DFT results

Ga₇N₂As₃Sb₂ (R3m), at 1 GPa by HSE06 → calculated VBM–CBM gap 0.0 eV
Mg2Zn2Se3Te (C2) by HSE06 → calculated VBM–CBM gap 2.8 eV
Mn6O (P-31m) by HSE06 → calculated VBM–CBM gap 0.0 eV
MnBSn (P21/m) by HSE06 (remark: doubtful) → calculated VBM–CBM gap 0.7 eV
CsZn₂I₅ (C2) by LDA → calculated VBM–CBM gap 2.9 eV
mercury(II) cyanamide (HgCN₂) (P2₁/c), at 8 GPa by HSE06 → calculated VBM–CBM gap 2.8 eV
carbon dioxide phase III, at 1 GPa by HSE06+D3 → calculated VBM–CBM gap 8.4 eV
tetragonal copper nitroprusside (FeCuC₅N₆O), -0.8% biaxial strain in the (110) plane by HSE06 → calculated VBM–CBM gap 3.9 eV
NaZrPO₅ (C2/c) by HSE06 → calculated VBM–CBM gap 5.9 eV
Zn2SeO (P-4m2) by HISS → calculated VBM–CBM gap 2.1 eV
hafnium disulfide (HfS₂) (P6₃/mmc) by HSE06+D3(BJ) → calculated VBM–CBM gap 0.9 eV [lab value: HfS2 (1T, CdI2-type, P-3m1): band gap 1.99 eV (300 K, optical absorption)]
Pb₂SeS (P4/mmm), +1.5% shear strain between [001] and [110] by PBEsol → calculated VBM–CBM gap 0.0 eV [lab value: unstrained PbS0.5Se0.5 (alloy, Fm-3m): band gap 0.33 eV (300 K)]
InGa₅AsSb₅ (P3m1), +1.2% uniaxial strain along [0001] by r2SCAN → calculated VBM–CBM gap 0.2 eV
Mg₂Cd₂S₃Se (R3m) by HSE06 → calculated VBM–CBM gap 2.3 eV
URh2Ga2 (Fmmm) by PBEsol+SOC → calculated VBM–CBM gap 0.0 eV
Co2Pd4Ni3 (C2/m) by PBEsol+DMFT → calculated VBM–CBM gap 0.0 eV
NbMoSi₂C₄ (P3m1), P3m1 order with 30% unlike pairs by mBEEF → calculated VBM–CBM gap 0.0 eV
germanium disulfide (GeS₂) (I-42d), -1% biaxial strain in the (100) plane by DD-RSH-CAM → calculated VBM–CBM gap 4.4 eV [lab value: unstrained GeS2 (amorphous): optical gap 3.15 eV]
FeAlGe (I4mm) by WC → calculated VBM–CBM gap 0.0 eV
krypton (Kr) (P6₃/mmc), +2% uniaxial strain along [1-100], other dimensions held by r2SCAN+D3(BJ) → calculated VBM–CBM gap 8.0 eV [lab value: unstrained Kr (solid, Fm-3m): band gap 11.7 eV (from Wannier series limit, n=2 and 3 lines, optical exciton series)]
Sc₃Te₂Se₂ (C2/m) by HSE06 → calculated VBM–CBM gap 0.0 eV
Heusler TiRu₂Si by PBEsol → calculated VBM–CBM gap 0.0 eV [lab value: band gap 0.24 eV (polycrystal)]
Cr₃PtAu₄ (P2/m), +2.4% uniaxial strain along [100] by HSE06 → calculated VBM–CBM gap 0.0 eV
Mo₂As₂P (Imm2), Imm2 order with 10% unlike pairs by HSE06 → calculated VBM–CBM gap 0.0 eV
Pt2NiAl3 (P-4m2), at 12 GPa by HSE06 → calculated VBM–CBM gap 0.0 eV
Na₅CuAs₂ (R-3m) by HSE12s → calculated VBM–CBM gap 1.0 eV
Cd₃HgTe₄ (Fmm2) by M06-SX → calculated VBM–CBM gap 1.2 eV [lab value: Cd0.75Hg0.25Te (alloy, F-43m): optical gap 1.15 eV (film, electrodeposited as x = 0.72, annealed at 300 C with Hg loss, optical absorption)]
CaSn3Zn2O6 (Cmm2) by rev-vdW-DF2 → calculated VBM–CBM gap 0.7 eV
cesium hexafluorosilicate (Cs₂SiF₆) (Fm-3m), -1% biaxial strain in the (111) plane by HSE06 → calculated VBM–CBM gap 9.1 eV
MgCdY6Si4 (P4/mmm) by HSE06 → calculated VBM–CBM gap 0.0 eV
MgLa₂SiO₆ (R-3), -3.6% biaxial strain in the (0001) plane by LDA → calculated VBM–CBM gap 3.6 eV
CClN (Pmmn), at 4.5 GPa by DD-r2SCANH → calculated VBM–CBM gap 8.2 eV